Simulation summary

When GeS [R3m, #160] is calculated with DFT-PBEsol, the volume per atom is 19.2 Å³/atom. Measurements on GeS (Pnma) find a volume of 20.54 Å³/atom (diffraction).
We ran HSE06@PBE on SnGeO₂ [Cmc2₁, #36] (at 4.5 GPa) and found that its calculated Eg (direct) is 2.573 eV.
When Ga₂AlPAs₂ [P3m1, #156] is calculated with GFN1-xTB (tight binding), the lowest ω_opt(Γ) (< 0 if imaginary) is 47.20 cm⁻¹.
We ran DFT (LDA) on PbSn₂O₃ [P4/nmm, #129] (-0.75% uniaxial strain along [001]) and found that its calculated Eg (direct) is 1.369 eV.
When AgFeF₄ [Cmmm, #65] (-1% uniaxial strain along [100]) is calculated with DFT-PBEsol, the net magnetic moment μ is 0.00 μB per atom.
When ZrTi₆N₇ [R3̄m, #166] (+0.75% uniaxial strain along [1-100]) is calculated with DFT-PBE, the volume per atom is 10.0 Å³/atom.
When PbSi2CGe2 [P3m1] is calculated with DFT-PBE (remark: doubtful), the near-Fermi-level density of states (DOS, window half-width ≈ 0.2 eV) is 0.312 states/eV per atom.
When BiAlS3 [R3c] (at 1.5 GPa) is calculated with DFT-PBEsol, the volumetric strain is -2.284 %.